Calculated properties

Measurements on Mg2Si (Fm-3m) find a volume of 21.34 Å³/atom (diffraction). At the SCAN level, Mg2Si (space group Fm-3m) shows a cell volume per atom of 21.0 Å^3/atom.
Experimentally, unstrained SiO2 (P3121) has a volume of 12.58 Å³/atom (diffraction). At the DFT-PBEsol level, β-cristobalite SiO2 (space group I-42d) (+2% biaxial strain in the (001) plane) shows a cell volume per atom of 15.9 Å^3/atom.
According to PET-OMAD-S (machine-learned potential), ZnSiN2 (space group P3m1) (+2% biaxial strain in the (10-10) plane) has a cell volume per atom of 10.7 Å^3/atom.
In experiments on SrO (Fm-3m), the volume is 17.01 Å³/atom (diffraction). At the DFT-PBE level, rock-salt SrO (space group Fm-3m) shows a cell volume per atom of 17.6 Å^3/atom.